Calculated properties

| Compound | Symmetry | System | Functional | Remark | Result | expt. |
|---|---|---|---|---|---|---|
| NaNO2 | Imm2 | - | r2SCAN0 | - | formation energy per atom -0.89 eV atom⁻¹ | formation enthalpy -359 kJ/mol (rhombic, 298 K) |
| hexagonal TbInO3 | P6_3cm, #185 | at the r2SCAN geometry | DD-RSH-CAM | 4f levels left out | computed minimum direct band gap 5.00 eV | - |
| α-GeSe | Pnma | - | PBE0 | - | formation energy per atom -0.21 eV atom⁻¹ | formation enthalpy -50.3 kJ/mol, or -0.261 eV/atom (298.15 K, fluorine combustion calorimetry) |
| bowieite (Rh2S3) | - | - | LDA | - | mean atomic volume 15.0 Å³/atom | volume 15.54 Å³/atom (diffraction) |